First-principles data

crystal & space group & case & theory & result & measured \\
\hline
monoclinic W3Se2Br12 & #12 & - & HSE06 hybrid DFT & calculated band gap E_g 1.1 eV & - \\
hexagonal YLiSe2 & #186 & - & r2SCAN+rVV10 & volumetric mass density 4.21 g cm⁻³; cohesive energy 4.77 eV per atom & - \\
tetragonal CoCsO2 & #98 & - & r2SCAN+U & maximum local magnetic moment 2.69 μ_B; saturation magnetisation μ_0M_s 0.00 T; ferromagnetic stabilization energy relative to the lowest competing magnetic order -333 meV per magnetic atom & CoCsO2 (Cmce): ordered moment 2.628 μB (for Co, 300 K, neutron powder diffraction) \\
tetragonal In2CdBa3O5S2 & #119 & - & r2SCAN meta-GGA & volumetric mass density 5.95 g cm⁻³; cohesive energy 4.59 eV per atom & - \\
monoclinic Ga2BeS4 & #7 & - & r2SCAN meta-GGA & V/N 19 Å³/atom & - \\
orthorhombic PdCuO2 & #47 & - & DFT (PBE) & formation energy from the elements -0.5 eV per atom & - \\
orthorhombic CuK2Sb & #63 & - & r2SCAN+rVV10 & V/N 32 Å³/atom & - \\
rhombohedral Bi2Ge3Te6 & #166 & compare: mixture & LDA against the same mixture & E(compound) − E(competing-phase mixture) in DFT-LDA -27 meV atom⁻¹ & - \\
cubic Al6CoEuLa & #216 & - & DFT (PBE) & V/N 20 Å³/atom & - \\
monoclinic SnBaS2 & #14 & - & r2SCAN meta-GGA & V/N 30 Å³/atom & volume 28.57 Å³/atom (diffraction) \\
cubic GaLu3N & #221 & - & r2SCAN meta-GGA & V/N 19 Å³/atom & - \\
rhombohedral (H3O)MgF3·6H2O & #146 & - & G0W0@r2SCAN & minimum direct G0W0 band gap (r2SCAN starting point) 10.45 eV; offset of the smallest direct gap above the band gap in G0W0 starting from r2SCAN 0.10 eV & - \\
K3LaSb2 & Ibam & - & HSE06 hybrid DFT & calculated lowest direct bandgap 1.80 eV & - \\
tetragonal Pd3FeCsAs2 & #139 & - & r2SCAN meta-GGA & net magnetic moment μ 0.0 μB/atom & - \\
cubic BeSr2TeO6 & #225 & - & r2SCAN meta-GGA & V/N 11 Å³/atom & - \\
Cs2Ag2SnTe4 & Ibam & - & r2SCAN+rVV10 & V/N 36 Å³/atom & - \\
triclinic CoLa2O5H & #2 & - & the learned potential PET-OMATPES, at its own relaxed structure and not DFT's & equilibrium volume predicted by a machine-learned interatomic potential 12.09 Å³/atom; E_f (MLIP energies, MLIP-relaxed geometries) -2.564 eV per atom; ML-potential decomposition energy (negative if stable, all structures relaxed with the same potential) 89 meV atom⁻¹ & - \\
Li3CoFeO5 & C2 & - & r2SCAN+U & volumetric mass density 4.33 g cm⁻³; signed distance to the hull of all other phases (positive above) 25 meV atom⁻¹ & - \\
tetragonal Sn2CdLa2 & #83 & - & DFT (PBEsol) & net magnetic moment μ 0.0 μB/atom & - \\
monoclinic BaI2O6 & #15 & - & DFT (PBE) & volumetric mass density 4.54 g cm⁻³; signed distance to the hull of all other phases (positive above) 26 meV atom⁻¹; cohesive energy 3.61 eV per atom & density 5.23 g/cm³ (293 K) \\
tetragonal chromium arsenate & #109 & - & r2SCAN+rVV10 & calculated lowest direct bandgap 1.00 eV & - \\
tetragonal Ga2MgTe4 & #121 & - & r2SCAN+rVV10 & volumetric mass density 5.05 g cm⁻³; cohesive energy 3.11 eV per atom & - \\
hexagonal NbLi4S2Cl3 & #187 & - & HSE06+D3 & net magnetic moment μ 0.0 μB/atom & - \\
LiPb2TaO5 & P4mm & - & vdW-DF-cx & V/N 15 Å³/atom & - \\